Sr2AsI (R-3m, no. 166), ε_[1-100] = -1.5%, uniaxial by TASK => calculated VBM–CBM gap 2.61 eV
CaMgTl2I6 (Pm) by DD-RSH-CAM => calculated VBM–CBM gap 4.14 eV
Nb3Sb (Pm-3n, no. 223), under biaxial strain of -1.2% in the (110) plane by DFT (PBEsol) => calculated VBM–CBM gap 0.00 eV; vs experiment: unstrained Nb3Sb (Pm-3n): band gap = 0 eV (a metal, no gap)
Cd4PdSr (F-43m, no. 216) by HISS+SOC => calculated VBM–CBM gap 0.00 eV
CaF2-type nickel disilicide, under biaxial strain of -1.5% in the (110) plane by HISS => calculated VBM–CBM gap 0.00 eV
InAgZr2 (P4/mmm, no. 123) by DFT (r2SCAN) => calculated VBM–CBM gap 0.00 eV
YAuO2 (R-3m) by r2SCAN+D3(BJ)-ATM => calculated VBM–CBM gap 3.00 eV
Al2InN3 (P3m1, no. 156) by DD-RSH-CAM => calculated VBM–CBM gap 2.67 eV
tetragonal silicon(IV) sulfide (I-42d, no. 122), ε_[001] = -4.5%, uniaxial by DFT (LDA) => calculated VBM–CBM gap 3.10 eV
PdV3Ti2 (R-3m, no. 166), with the lattice vectors of Ti2V3Ni by DFT (PBEsol) => calculated VBM–CBM gap 0.00 eV
zinc-blende BeSe (F-43m), -1.5% biaxial strain in the (001) plane by hybrid DFT (HSE06) => calculated VBM–CBM gap 3.37 eV; vs experiment: unstrained BeSe (F-43m): band gap = 4.2 eV
L12 FePd3 (Pm-3m), +4.5% biaxial strain in the (110) plane, other dimensions held by OFR2 => calculated VBM–CBM gap 0.00 eV; vs experiment: unstrained FePd3 (Pm-3m): band gap = 0 eV (a metal, no gap)
Ga4P3Sb (Amm2, no. 38), with the lattice vectors of In4P3Sb by r2SCAN+D3(BJ)-ATM => calculated VBM–CBM gap 0.00 eV
NbSi (Pm-3m, no. 221) by DFT (LDA) => calculated VBM–CBM gap 0.00 eV
Al5As4Sb (I-4m2, no. 119), ε_[001] = -0.5%, uniaxial by DFT (r2SCAN) => calculated VBM–CBM gap 1.44 eV
molybdenum diphosphide (Cmc21, no. 36), ε_[100] = -1.5%, uniaxial by HSE12s => calculated VBM–CBM gap 0.00 eV; vs experiment: unstrained MoP2 (orthorhombic Cmc21): band gap = 0 eV (metallic, no gap)